* Sn3NbS5Se3 (space group P3m1): rev-vdW-DF2 V/N 22.6 Å^3/atom
* hexagonal TaNbN<sub>2</sub> (space group P-6m2, No. 187), biaxial ε<sub>∥</sub> = +1.5%, (0001) plane: PBEsol V/N 10.7 Å^3/atom
* Ba2SbVO6 (space group P4/mmm), spins ferromagnetic: PBE V/N 13.9 Å^3/atom
* bcc Hf: PET-OMAD-S (machine-learned potential) V/N 21.4 Å^3/atom [measured: Hf (P63/mmc): volume 22.38 Å³/atom (diffraction)]
* tetragonal MnFeNi<sub>6</sub> (space group P4/mmm, No. 123): PBEsol V/N 10.8 Å^3/atom
* tetragonal Al<sub>2</sub>PAs (space group P-4m2, No. 115): PBE V/N 22.2 Å^3/atom
* hexagonal AuAlTe<sub>2</sub> (space group P-6m2, No. 187): PBE+D3(BJ) V/N 31.8 Å^3/atom
* tetragonal LaSbTe (space group P4/nmm, No. 129), biaxial ε<sub>∥</sub> = +0.8%, (110) plane: PBE V/N 31.9 Å^3/atom